Zr2HgI2Br2 (space group C2/m, #12) was studied in r²SCAN, where its electron effective mass m* equals 0.95 m₀.
Ge2SnTe2S2 (space group Cm, #8) was studied in rev-vdW-DF2, where its volume per atom equals 27 Å³ per atom.
La2N (space group P-3m1) was studied in PBEsol, where its directionally averaged resistivity–mean free path product equals 16.32 10⁻¹⁶ Ω m², its basal-plane ρλ equals 14.30 10⁻¹⁶ Ω m², its bulk resistivity × MFP, c direction equals 22.77 10⁻¹⁶ Ω m² and its Poisson's ratio (Hill) equals 0.375.
Within MACE-MPA-0 (machine-learned potential), VNb2C2 (space group R-3m, #166) is found to have a bulk modulus K of 281 GPa.
Hf2Nb5VS12 (space group P1, #1) was studied in PBEsol, where its arithmetic mean of the Voigt and Reuss shear moduli equals 44.42 GPa, its Hill Young's modulus EH equals 108.7 GPa, its highest Γ-point phonon frequency of the simulation cell equals 428.8 cm⁻¹, its HfNb3S6–HfV3S6 mixing energy (R-3 endmembers as reference) equals 4.622 meV atom⁻¹, its Poisson's ratio (Hill) equals 0.224 and its longitudinal sound speed in the polycrystalline material equals 4.893 km s⁻¹.
Within HSE06, CdGa2SnAs4 (space group I-42m) is found to have a theoretical lowest direct bandgap of 0.550 eV.
RbCsAg3AuSb2 (space group Cm, #8) was studied in HISS+SOC (remark: doubtful), where its electron effective mass m* equals 0.32 m₀.
W3Rh5 (space group Amm2, #38) was studied in HSE06, where its enthalpy of formation equals -0.3 eV atom⁻¹.
When unstrained LiTaO3 (R3c) is measured, the electronic permittivity is 4.497 (single crystal, in the basal plane, 300 K, polarized infrared reflectivity) and the refractive index is 2.1834 (single crystal, at 600 nm). ferroelectric LiTaO3 (space group R3c, #161) (+1.6% biaxial strain in the (10-10) plane) was studied in r2SCAN+D3(BJ), where its relative permittivity εr (electronic contribution, averaged over directions) equals 4.578 and its directionally averaged long-wavelength refractive index equals 2.140.
In the lab, BaSi2 (orthorhombic, Pnma) shows a highest zone-centre phonon of 486 cm⁻¹ (film, Raman microscopy). BaSi2 (space group P4332, #212) (+0.5% uniaxial strain along [001]) was studied in SevenNet-l3i5 (machine-learned potential) (remark: without LO-TO splitting), where its highest phonon wavenumber at q = 0 (without LO–TO splitting) equals 232 cm⁻¹.
Within LDA, Sc2TiSe4 (space group Cmmm) (on the lattice of Sc2HfSe4) (remark: doubtful: the smearing may have much effect on the result) is found to have a spin polarisation in the vicinity of the Fermi level of 10.54 % and a largest local spin magnetic moment μ_spin of 0.159 μ_B.
Within HSE06, Cd3MgSe4 (space group R3m) is found to have a lowest q = 0 optical phonon frequency ν_opt (minus sign if imaginary) of 30.01 cm⁻¹.
Be3HgTe4 (space group P-43m, #215) (-3% biaxial strain in the (110) plane) was studied in LDA (remark: doubtful), where its static k value equals 11.
AgTlTe (space group Pnma, #62) (+1.6% biaxial strain in the (001) plane) was studied in HSE06, where its longest Te–X distance (X = first-shell neighbor) equals 3.112 Å and its strain perpendicular to the (001) plane equals -2.230 %.
Within r²SCAN, In4SSe3Te2 (space group R3m, #160) is found to have a theoretical band gap of 0.0 eV.
HfTaTi2N4 (space group Pmmm, #47) was studied in r²SCAN, where its enthalpy of formation equals -1.7 eV atom⁻¹.
CsAlSeS (space group Ama2, #40) (+1% uniaxial strain along [001]) was studied in PBEsol, where its static k value equals 8.
La6InAgZn4 (space group I4/mmm, #139) was studied in PBEsol, where its lowest q = 0 optical phonon frequency ν_opt (minus sign if imaginary) equals 25.97 cm⁻¹.
VMoPtNi (space group Pmmm, #47) was studied in LDA, where its volume per atom equals 13 Å³ per atom.
Within HSE06+D3, C3IN (space group P21/m) (at 1.5 GPa) is found to have a longest C–X distance (X = first-shell neighbor) of 1.353 Å and a ΔV/V of -15.18 %.
Within r²SCAN, InAl3P3As (space group Amm2, #38) (at 0.5 GPa) is found to have a theoretical band gap of 1.2 eV.
Within MACE-MPA-0 (machine-learned potential), SrRu2S4O2 (space group C2, #5) (+2% biaxial strain in the (001) plane, other dimensions held) (remark: doubtful: it relaxed to a cell whose proportions differ from the given one's by over 8%) is found to have a lowest q = 0 optical phonon frequency ν_opt (minus sign if imaginary) of -51.77 cm⁻¹.
Within SCAN, MgPt (space group P4/mmm, #123) is found to have a volume per atom of 15 Å³ per atom.
Within HISS, NaLi3B2F10 (space group C2/m) (+1% biaxial strain in the (001) plane) is found to have a lowest q = 0 optical phonon frequency ν_opt (minus sign if imaginary) of -70.52 cm⁻¹.